First-principles data

Formula, Symmetry, Case, observed, Method, Remark, Result
zirconium telluride (Zr5Te4), I4/m, "Co_{Zr} (12-fold site), sublattice concentration 1/15", -, DFT-HSE06, -, density of states N(E) averaged over approximately EF ± 0.4 eV 0.418 states/eV per atom; spin polarization near the Fermi level 0.11 %; total magnetic moment per cell 2.035 μ_B; maximum local spin moment 2.084 μ_B
Ni3AgCu2Al8, Pm, -, -, mBEEF, -, density of states N(E) averaged over approximately EF ± 0.4 eV 0.369 states/eV per atom
BaGa4Al3, P4/mmm, "Sn substituting for Al (8-fold site), 1 in 12", -, r2SCAN+SOC, -, density of states N(E) averaged over approximately EF ± 0.4 eV 0.266 states/eV per atom
HfWNbC3, P3m1, "N substituting for C (next to 3 Hf and 3 W), 16.7% N", -, rev-vdW-DF2, -, density of states N(E) averaged over approximately EF ± 0.4 eV 0.343 states/eV per atom
Y3Ru3Zn8, C2/m, "neutral Ru interstitial, 28-atom cell", -, DFT-PBEsol, -, density of states N(E) averaged over approximately EF ± 0.4 eV 0.586 states/eV per atom
intermetallic Pt2Sn3, P6_3/mmc, -, -, optB88-vdW, -, density of states N(E) averaged over approximately EF ± 0.4 eV 0.376 states/eV per atom
intermetallic TiTa2W5, I4/mmm, "neutral V_{Ti}, supercell of 32 atoms", -, DFT-HSE06, -, density of states N(E) averaged over approximately EF ± 0.4 eV 0.614 states/eV per atom
intermetallic Co5Pd3, I4/mmm, "Ni_{Co} (next to 8 Co and 4 Pd), 5% Ni doping", -, rev-vdW-DF2, -, density of states N(E) averaged over approximately EF ± 0.4 eV 1.164 states/eV per atom; spin polarization near the Fermi level -69.53 %; maximum local spin moment 1.787 μ_B
Yb3Pt4, R-3, "neutral Pt vacancy (site 2 of 3), 28-atom cell", -, AM05, -, density of states N(E) averaged over approximately EF ± 0.4 eV 0.477 states/eV per atom
Mg5Zn3, C2/m, "Ga substituting for Zn (next to 8 Mg and 4 Zn), 1 in 12", -, optB88-vdW, -, density of states N(E) averaged over approximately EF ± 0.4 eV 0.312 states/eV per atom
intermetallic Au8Ag3In2, Cmmm, "neutral Ag_{In}, supercell of 26 atoms", -, DFT-r2SCAN, -, density of states N(E) averaged over approximately EF ± 0.4 eV 0.291 states/eV per atom
Ge5SnSiC, Cm, -, -, DFT-r2SCAN, -, density of states N(E) averaged over approximately EF ± 0.4 eV 0.122 states/eV per atom; mixing enthalpy with respect to Cmm2 Ge5Si2C and Cmm2 Ge5Sn2C 16.28 meV/atom
intermetallic Ta5Ru6Cu, Immm, "neutral H_{i}, supercell of 24 atoms", -, DFT-PBEsol, -, density of states N(E) averaged over approximately EF ± 0.4 eV 0.574 states/eV per atom
Ba3LaAu4, P4/mmm, "neutral La-on-Ba antisite (8-fold site), 32-atom cell", -, HISS, -, density of states N(E) averaged over approximately EF ± 0.4 eV 0.644 states/eV per atom
intermetallic YCd3, Immm, -, -, DFT-r2SCAN, -, density of states N(E) averaged over approximately EF ± 0.4 eV 0.306 states/eV per atom
hafnium tin sulfide (HfSnS2), R-3m, "neutral V_{Hf}, supercell of 36 atoms", -, DFT-r2SCAN, -, density of states N(E) averaged over approximately EF ± 0.4 eV 0.324 states/eV per atom
In3GaN2As2, Amm2, -, -, r2SCAN+SOC, -, density of states N(E) averaged over approximately EF ± 0.4 eV 0.127 states/eV per atom
TiCo8, I4/mmm, "neutral Co vacancy (next to 11 Co and 1 Ti), 27-atom cell", -, r2SCAN+rVV10, doubtful, density of states N(E) averaged over approximately EF ± 0.4 eV 0.773 states/eV per atom; spin polarization near the Fermi level -62.40 %; total magnetic moment per cell 35.93 μ_B; maximum local spin moment 1.864 μ_B
Bi4As3, R-3m, -, -, r2SCAN+SOC, doubtful, density of states N(E) averaged over approximately EF ± 0.4 eV 0.502 states/eV per atom
CrMn2Co, Fm-3m, "Fe substituting for Co, 1 in 8", -, DFT-PBEsol, doubtful, density of states N(E) averaged over approximately EF ± 0.4 eV 0.696 states/eV per atom; spin polarization near the Fermi level 37.91 %; total magnetic moment per cell 37.88 μ_B; maximum local spin moment 2.304 μ_B
intermetallic Ti4NbAl11, P4mm, "neutral V_{Al} (site 4 of 7), supercell of 64 atoms", -, r2SCAN+D3(BJ)-ATM, -, density of states N(E) averaged over approximately EF ± 0.4 eV 0.433 states/eV per atom
niobium sulfide (Nb3S4), P6_3/m, -, -, DFT (LDA), -, density of states N(E) averaged over approximately EF ± 0.4 eV 0.450 states/eV per atom
intermetallic Cu5Sn, R32, -, -, DFT-PBEsol, -, density of states N(E) averaged over approximately EF ± 0.4 eV 0.290 states/eV per atom
beta-zirconium monosilicide, Cmcm, "Mn_{Si}, sublattice concentration 1/12", -, DFT-HSE06, -, density of states N(E) averaged over approximately EF ± 0.4 eV 0.295 states/eV per atom; spin polarization near the Fermi level 4.33 %; total magnetic moment per cell 4.351 μ_B; maximum local spin moment 4.014 μ_B
manganese platinum phosphide (MnPt5P), P4/mmm, -, "ordered moment = 3.051 μB (for Mn, 9 K, powder neutron diffraction)", HISS, -, density of states N(E) averaged over approximately EF ± 0.4 eV 0.305 states/eV per atom; spin polarization near the Fermi level 1.67 %; maximum local spin moment 4.505 μ_B
platinum nickel silicide (PtNi2Si3), R3m, "neutral V_{Pt}, supercell of 24 atoms", -, N12, -, density of states N(E) averaged over approximately EF ± 0.4 eV 0.406 states/eV per atom
ZrSn2SSe5, Cm, -, -, rVV10, -, density of states N(E) averaged over approximately EF ± 0.4 eV 0.247 states/eV per atom
tantalum chromium sulfide (Ta2CrS6), C2/m, "neutral V_{S} (next to 2 Cr and 1 Ta), supercell of 36 atoms", -, rVV10, -, density of states N(E) averaged over approximately EF ± 0.4 eV 0.311 states/eV per atom; spin polarization near the Fermi level -23.22 %; total magnetic moment per cell 10.32 μ_B; maximum local spin moment 2.781 μ_B
Ta3TiCo12, Immm, -, -, DFT-r2SCAN, doubtful, density of states N(E) averaged over approximately EF ± 0.4 eV 0.832 states/eV per atom; spin polarization near the Fermi level -66.70 %; maximum local spin moment 1.378 μ_B; mixing enthalpy with respect to I4/mmm TiCo3 and I4/mmm TaCo3 2.296 meV/atom
CaFe4Sb12 skutterudite, -, -, -, DFT (LDA), -, density of states N(E) averaged over approximately EF ± 0.4 eV 0.685 states/eV per atom; spin polarization near the Fermi level -59.01 %; maximum local spin moment 0.667 μ_B
Pt3Au, Pmmm, -, -, MS-B86bl, -, density of states N(E) averaged over approximately EF ± 0.4 eV 1.236 states/eV per atom
La4InGa2, R-3m, -, -, DFT-PBEsol, -, density of states N(E) averaged over approximately EF ± 0.4 eV 0.929 states/eV per atom